First-principles data

With r2SCAN, we obtain for CaTe2O5 (space group P2_1/c, #14) (on the r2SCAN+D4 structure) (remark: of the electrons alone, at long wavelengths) a refractive index of 1.90 and a birefringence of 0.164.
With B3LYP, we obtain for K2Mo2O7 (space group P-1) (remark: of the electrons alone, at long wavelengths) a refractive index of 1.70 and a birefringence of 0.186.
With B3LYP, we obtain for BiTeI (bismuth telluroiodide) (space group P3m1, #156) (remark: it relaxed far from the starting structure; of the electrons alone, at long wavelengths) a refractive index of 2.38 and a birefringence of 1.22.
Experimentally, ZnGeP2 (I-42d) has a refractive index of 3.09 (chalcopyrite) and a size of the birefringence of 0.04 (at 10600 nm). With r2SCAN, we obtain for chalcopyrite zinc germanium phosphide (space group I-42d, #122) (remark: of the electrons alone, at long wavelengths) a refractive index of 3.23 and a birefringence of 0.0452.
Experiment gives AgI (F-43m) a refractive index of 2.22 (sphalerite, at 589 nm). Experiment gives AgI (iodyrite, P63mc) a size of the birefringence of 0.01 (single crystal, at 589 nm). With LDA, we obtain for AgI (space group F-43m) (remark: of the electrons alone, at long wavelengths) a refractive index of 2.43 and a birefringence of 0.000.
With HSE06+D3, we obtain for BaLa2ZnO5 (space group I4/mcm, #140) (remark: of the electrons alone, at long wavelengths) a refractive index of 2.05 and a birefringence of 0.0239.
Calculations on jamesonite (Pb4FeSb6S14) (on the r2SCAN+D4 structure) with PBEsol+U (remark: on the structure from r²SCAN+D4, of the electrons alone, at long wavelengths) yield a refractive index of 3.54 and a birefringence of 0.440.
Calculations on BaHo2ZnO5 (space group Pnma, #62) with r²SCANh (remark: of the electrons alone, at long wavelengths) yield a refractive index of 2.01 and a birefringence of 0.0171.
Experimentally, GeSe (Pnma) has a refractive index of 4.25 (at 589 nm). Calculations on α-GeSe (space group Pnma) with RPBE (remark: it relaxed far from the starting structure; of the electrons alone, at long wavelengths) yield a refractive index of 2.50 and a birefringence of 1.15.
Calculations on HgIn2Te4 (space group I-42m, #121) with LDA (remark: of the electrons alone, at long wavelengths) yield a refractive index of 3.63 and a birefringence of 0.0994.
Experimentally, ZnSiAs2 (I-42d) has a refractive index of 3.1 (experimental value quoted from a compilation). With r2SCAN, we obtain for chalcopyrite zinc silicon arsenide (space group I-42d, #122) (on the r2SCAN+D4 structure) (remark: of the electrons alone, at long wavelengths) a refractive index of 3.31 and a birefringence of 0.0323.
In experiments on I (Cmce), the refractive index is 3.34 (at 1800 nm). Calculations on orthorhombic iodine (space group Cmce, #64) with HSE06+D3 (remark: of the electrons alone, at long wavelengths) yield a refractive index of 2.91 and a birefringence of 1.98.
In experiments on CaGa2O4 (phase not stated), the refractive index is 1.778 (at 589 nm, greatest principal value). With RPBE, we obtain for CaGa2O4 (space group Pna21) (remark: of the electrons alone, at long wavelengths) a refractive index of 1.86 and a birefringence of 0.0462.
In the lab, AlSb (F-43m) shows a refractive index of 3.445 (at the band-gap energy). With r²SCAN+rVV10 with independent particles and HSE06's gap, at 589 nm, we obtain for B3 aluminum antimonide (on the r2SCAN+rVV10 structure) a refractive index of 3.69 and a birefringence of 0.000.
Experiment gives RbMnF3 (Pm-3m) a refractive index of 1.459. Calculations on perovskite RbMnF3 (space group Pm-3m) with HSEsol (remark: of the electrons alone, at long wavelengths) yield a refractive index of 1.52 and a birefringence of 0.000.
Experiment gives Sb2S3 (Pnma) a refractive index of 4.49 (stibnite, single crystal, at 589 nm, smaller of two measured principal indices) and a size of the birefringence of 0.37 (stibnite, single crystal, at 431 nm, difference of two measured principal indices). With r2SCAN, we obtain for stibnite antimony trisulfide (remark: of the electrons alone, at long wavelengths) a refractive index of 3.15 and a birefringence of 0.949.